PBEsol gives delta-SnAu (uniaxially strained by +2% along [11$\bar{2}$0]) a lowest optical phonon at the zone centre (negative if imaginary) of 52.70 cm⁻¹.

rSCAN predicts that NiCoW$_2$ (space group P4/mmm, tetragonal) (remark: not the ground state; doubtful) has an energy of formation of 0.3 eV/atom.

PBEsol predicts that mu-Co$_7$Nb$_6$ (space group R$\bar{3}$m, rhombohedral) (biaxial ε$_∥$ = +1%, (0001) plane) has a strain normal to the (0001) plane of -0.731 %.

LDA predicts that 4H-germanium carbide (space group P6$_3$mc, hexagonal) (biaxial ε$_∥$ = -1%, (0001) plane) has a lowest optical phonon at the zone centre (negative if imaginary) of 124.6 cm⁻¹.

PBEsol predicts that ZrMoC2 (space group R-3m) has a density of states within about 0.2 eV of the Fermi level of 0.329 states/eV per atom and a mean Fermi velocity of 4.896 10⁵ m/s.

PBEsol predicts that alpha-zirconium monosilicide (space group Pnma, orthorhombic) (biaxial ε$_∥$ = -3%, (001) plane) has a longest distance from Si to its first shell of neighbours of 2.885 Å and a strain normal to the (001) plane of 1.600 %.

r²SCAN+rVV10 predicts that CrNbW$_2$N$_4$ (space group P3m1, trigonal) has a density of states within about 0.4 eV of the Fermi level of 0.461 states/eV per atom.

PBEsol gives ordered InP$_{0.5}$As$_{0.5}$ (space group I$\bar{4}$2d, tetragonal) a volume of 27 Å³/atom.

HSE06@PBE gives Zn$_2$Na$_2$O$_3$ (space group P2$_1$/c, monoclinic) ((100) plane strained biaxially by -3.6%, remaining dimensions unchanged) a calculated smallest direct gap of 2.995 eV.

HSE06+D3(BJ) predicts that zinc-blende magnesium selenide has a calculated smallest direct gap of 3.653 eV. In the lab, it shows a band gap of 4.05 eV (zinc blende, 300 K).

SevenNet-0 (machine-learned potential) predicts that Ni$_3$SeO$_6$ (space group R3, rhombohedral) (remark: not the ground state) has a lowest optical phonon at the zone centre (negative if imaginary) of 147.9 cm⁻¹.

MACE-MPA-0 (machine-learned potential) predicts that 9R-barium metagermanate has a lowest optical phonon at the zone centre (negative if imaginary) of 70.38 cm⁻¹.

HSE06@PBE predicts that AgAlAs2P2 (space group #5) (at 1 GPa) has a calculated smallest direct gap of 1.886 eV.

PBE+D3(BJ) predicts that TaPt3Se8 (space group P2/m) (+2.4% biaxial strain in the (100) plane) has a calculated band gap of 0.0 eV.

PET-OMAD-S (machine-learned potential) predicts that BaReO3 (space group P63mc) (+1% biaxial strain in the (0001) plane) has a volume of 15 Å³/atom.

PET-OMat-S (machine-learned potential) gives Ga6Al2P7As (space group P3m1) (+1.5% biaxial strain in the (0001) plane) a volume of 22 Å³/atom.

PBE predicts that ordered Ta$_{1.5}$Nb$_{0.5}$O$_5$ (space group Amm2, orthorhombic) has a mean electron mass of 0.88 m_e.

LDA predicts that ordered CdS$_{0.5}$Se$_{0.5}$ (space group R3m, rhombohedral) has a volume of 26 Å³/atom.

r2SCAN predicts that Nb$_2$CN (space group Pm, monoclinic) (biaxial ε$_∥$ = -1%, (100) plane) (remark: doubtful: the k-mesh, or the interpolation on it, may be too coarse) has a shortest distance from Nb to its first shell of neighbours of 2.109 Å.

r2SCAN gives a two-dimensional crystal of AgP$_2$BiS$_6$ (cell parameters taken from AgP$_2$BiSe$_6$) (remark: doubtful: a control may not isolate what it is meant to, or may not be quite as described) an electron affinity of 4.4 eV.

r2SCAN predicts that chromium phosphorus tetrasulfide (CrPS$_4$) (space group C2/m, monoclinic) (biaxial ε$_∥$ = -1.5%, (001) plane) has a largest spin moment on one atom of 2.743 μB. Measurements on CrPS4 (C2/m) find an ordered moment of 2.8 μB (for Cr, give or take 0.1, at 3 K, by neutron diffraction, on a powder).

LDA predicts that ordered Ga$_{0.125}$Al$_{0.875}$N (space group Cm, monoclinic) (remark: doubtful: it includes the strain energy of another functional's geometry) has an energy of formation of -1.7 eV/atom.

r2SCAN predicts that Bi2RuFeO6 (space group C2/m) (at 1.5 GPa) has a net moment of 0.6 μB/atom.

PBE predicts that ordered Sn$_{0.1}$Ge$_{0.2}$Si$_{0.7}$ (space group R3m, rhombohedral) (biaxial ε$_∥$ = +0.75%, (0001) plane) (remark: doubtful: the gap is so narrow that the bands may be crossed or inverted) has a calculated band gap of 0.1 eV.

PW91 gives AlZnScO$_4$ (space group R3m, rhombohedral) a mean electron mass of 0.41 m_e.

PBEsol gives PdTiZr$_2$Si$_4$ (space group Pm, monoclinic) (biaxial ε$_∥$ = -2.4%, (010) plane) a density of states within about 0.2 eV of the Fermi level of 0.579 states/eV per atom, an energy relative to the unstrained cell of 13.56 meV/atom and a mean in-plane stress, positive in tension of -5.723 GPa.

PBE predicts that Mo$_4$Nb (space group Fmmm, orthorhombic) has a volume of 16 Å³/atom.

HSE06@PBE predicts that Sr2AgGaO4 (space group P4/mmm) has a calculated smallest direct gap of 3.249 eV.

EAM (force field) predicts that Ni$_6$PtCo$_3$Fe$_2$ (space group Pm, monoclinic) (biaxial ε$_∥$ = -2%, (010) plane) has a volume of 11 Å³/atom.

PET-OMat-S (machine-learned potential) gives WMoN2 (space group P3m1) (+1.5% biaxial strain in the (0001) plane) an energy relative to the unstrained cell of 7.326 meV/atom and a mean in-plane stress, positive in tension of 7.610 GPa.

PBEsol gives HFeO$_2$ (space group Pmn2$_1$, orthorhombic) (biaxial ε$_∥$ = +0.8%, (001) plane) a density of states within about 0.2 eV of the Fermi level of 0.471 states/eV per atom, a spin polarisation near the Fermi level of -99.57 %, a largest spin moment on one atom of 0.914 μB, an energy relative to the unstrained cell of 0.954 meV/atom and a mean in-plane stress, positive in tension of 3.030 GPa. Experimentally, unstrained HFeO2 (α (goethite), Pnma) has an ordered moment of 4 μB (for Fe).

LDA gives ordered WSe$_{0.5}$Te$_{1.5}$ (space group P$\bar{6}$m2, hexagonal) a mean electron mass of 0.58 m_e.